PBEsol predicts that In4BP3As2 (R3m) has an average volume per atom of 23.7 Å³ per atom. LDA gives chalcopyrite CuBS2 (-0.5% biaxial strain in the (001) plane) an average volume per atom of 13.4 Å³ per atom. MACE-MPA-0 (machine-learned potential) gives Pr2CuS4 (I4/mmm) (at 1 GPa) an average volume per atom of 21.4 Å³ per atom. PBEsol gives SZO (P63/mmc) an average volume per atom of 14.6 Å³ per atom. In experiments on SrZrO3 (Pnma), the volume is 13.79 Å³/atom (diffraction). PBEsol gives GdFe4Al8 (I4/mmm) (-2.4% biaxial strain in the (001) plane) an average volume per atom of 13.7 Å³ per atom. MS2 predicts that ordered GeTe0.25Se0.75 (R3m) has an average volume per atom of 23.2 Å³ per atom. PBE+D3(BJ) predicts that ordered W0.5Mo0.5SSe (Pm) (-1.5% biaxial strain in the (001) plane) has an average volume per atom of 18.1 Å³ per atom. MACE-MPA-0 (machine-learned potential) gives HfV2H4 (I41/a) an average volume per atom of 8.2 Å³ per atom. PET-OMat-S (machine-learned potential) predicts that ordered Na0.5Li0.5BaSb (P-62m) has an average volume per atom of 34.4 Å³ per atom. LDA predicts that ordered PtSe1.5Te0.5 (P3m1) has an average volume per atom of 21.1 Å³ per atom. GFN1-xTB (tight binding) gives InGa5P3As3 (Pm) (-4.5% uniaxial strain along [100]) an average volume per atom of 23.0 Å³ per atom. PBEsol gives MgCoO2 (R-3m) an average volume per atom of 9.2 Å³ per atom. PBE gives Cd2ZnTe3 (Imm2) (+1.5% uniaxial strain along [001]) an average volume per atom of 34.2 Å³ per atom. PET-OMat-S (machine-learned potential) predicts that LiAg3Cl4 (P-43m) has an average volume per atom of 25.8 Å³ per atom. MACE-MPA-0 (machine-learned potential) predicts that K2CaC2O6 (R-3m) (-3% biaxial strain in the (0001) plane) has an average volume per atom of 14.3 Å³ per atom. Experimentally, unstrained K2CaC2O6 (R-3m) has a volume of 13.83 Å³/atom (diffraction). r2SCAN gives Ni3SnPbS2 (R-3m) (+3% biaxial strain in the (0001) plane) an average volume per atom of 17.5 Å³ per atom.